Simulation summary

C4TaZr7 in No. 156 by r2SCAN meta-GGA -> E_f -0.71 eV atom⁻¹
Al5As5ScSe in No. 1 by DFT (PBEsol) -> E_f -0.47 eV atom⁻¹
PdSe6I2 in P-1 by PET-OMat-S+D3(BJ) (machine-learned potential) (remark: doubtful: it relaxed to a cell whose proportions differ from the given one's by over 8%) -> E_f -0.18 eV atom⁻¹
Au2GaLa2 in No. 127 by HSE06 hybrid DFT (remark: doubtful: it includes the strain energy of another functional's geometry) -> E_f -0.76 eV atom⁻¹
O4TaY in No. 109 by vdW-DF-cx (remark: doubtful: it includes the strain energy of another functional's geometry) -> E_f -3.41 eV atom⁻¹ [experiment: O4TaY (M' monoclinic, P2/c): formation enthalpy = -2067 kJ/mol (powder, 298 K, oxide melt solution calorimetry with literature oxide enthalpies)]
N2Ti5V3 in No. 139 by PET-OMAD-S (machine-learned potential) -> E_f -0.74 eV atom⁻¹
Fe4MgSn6 in No. 121 by SevenNet-0 (machine-learned potential) -> E_f -0.09 eV atom⁻¹
RuSZr6 in No. 2 by DFT (PBEsol) -> E_f -0.49 eV atom⁻¹
La6RhSn2 in No. 189 by DFT (PBEsol) -> E_f -0.60 eV atom⁻¹
Zr4TiSn3O16 in Pmm2 by HSE06 hybrid DFT -> E_f -2.78 eV atom⁻¹
Co3Mn in No. 187 by r2SCAN meta-GGA (remark: doubtful) -> E_f 0.10 eV atom⁻¹
Sc5MoN6 in C2/m by rev-vdW-DF2 (remark: doubtful: it includes the strain energy of another functional's geometry) -> E_f -1.90 eV atom⁻¹